Simulation summary

Calculations on CdTl2Ca3 (space group P-3m1, no. 164) with PBEsol yield a compression modulus of 37 GPa.
As measured, Al (fcc, Fm-3m) at ambient pressure has a bulk modulus of 72.2 GPa (298 K). With PBEsol, we obtain for Al (at 5 GPa) a compression modulus of 104 GPa.
As measured, NbP (I41md) at ambient pressure has a bulk modulus of 207 GPa (synchrotron XRD in a diamond anvil cell). With PBEsol, we obtain for NbP (space group I41md, no. 109) (at 3 GPa) a compression modulus of 216 GPa.
Experimentally, SrTe (Fm-3m) has a bulk modulus of 40 GPa (powder, high-pressure X-ray diffraction). With PBE, we obtain for rocksalt SrTe (space group Fm-3m, no. 225) a compression modulus of 32 GPa.